{"formula": "cubic V3Si", "case": "uniaxial strain ε = -0.8% along [111]", "xc": "MACE-MPA-0 (machine-learned potential)", "average volume per atom [Å3/atom]": 12.7, "experiment": "unstrained V3Si (Pm-3n): volume = 13.15 Å³/atom (diffraction)"}
{"formula": "MgCo6P4", "sg": "P-6m2", "xc": "HSE06", "average volume per atom [Å3/atom]": 10.9, "experiment": "volume = 11.62 Å³/atom (diffraction)"}
{"formula": "BeCu2", "sg": "I4/mmm", "xc": "SCAN+rVV10", "remark": "doubtful", "average Fermi velocity [10⁵ m/s]": 10.38}
{"formula": "Cd2MgZn3Se6", "sg": "P1", "xc": "r2SCAN", "remark": "without LO-TO splitting", "maximum zone-center phonon frequency (no LO-TO splitting) [cm-1]": 297}
{"formula": "KTlCl4", "sg": "I4_1/a", "xc": "sX-LDA", "calculated band gap [eV]": 3.30}
{"formula": "Sc3Rh2Zn", "sg": "P4/mmm", "xc": "MACE-MPA-0 (machine-learned potential)", "remark": "without LO-TO splitting", "maximum zone-center phonon frequency (no LO-TO splitting) [cm-1]": 221}
{"formula": "WZnAl2", "sg": "I-4m2", "xc": "PBEsol", "average volume per atom [Å3/atom]": 14.4}
{"formula": "Ga2AlAsSb2", "sg": "P3m1", "case": "[0001] axis strained by +2.25%, remaining dimensions unchanged", "xc": "LDA", "mean density of states in a window of roughly ±0.2 eV centred on EF [states/eV per atom]": 0.036, "strain energy per atom [meV/atom]": 4.811, "uniaxial stress σ (positive in tension) [GPa]": 2.626}
{"formula": "Zn5SSe4", "sg": "R3m", "xc": "PBEsol", "ΔEf [eV per atom]": -0.69}
{"formula": "PtCu", "sg": "Pmmn", "xc": "LDA", "average volume per atom [Å3/atom]": 13.0}
{"formula": "W8NbMo", "sg": "P-1", "xc": "PBEsol", "ΔEf [eV per atom]": -0.03}
{"formula": "RbAuO2", "sg": "Cmcm", "xc": "PBEsol", "average ε∞": 3.467, "orientationally averaged refractive index in the long-wavelength limit": 1.862}
{"formula": "KZrF5", "sg": "Immm", "case": "(001) biaxial strain, ε∥ = -1.5%, ε⊥ = 0", "xc": "LDA", "strain energy per atom [meV/atom]": 3.955, "avg. in-plane stress (+ = tension) [GPa]": -2.402}
{"formula": "Gd2MnCo2", "sg": "Immm", "xc": "MS-B86bl", "mean density of states in a window of roughly ±0.2 eV centred on EF [states/eV per atom]": 0.926, "spin polarization P close to the Fermi level [%]": 52.60, "maximum local spin moment [μ_B]": 7.107}
{"formula": "Ti2PtPd3", "sg": "Pmm2", "xc": "PET-OMAD-S (machine-learned potential)", "lowest zone-centre optic mode frequency (negative when imaginary) [cm-1]": 69.42}
{"formula": "NaLiZrF6", "sg": "P312", "xc": "r2SCAN", "remark": "doubtful", "electron band mass [m₀]": 5.97}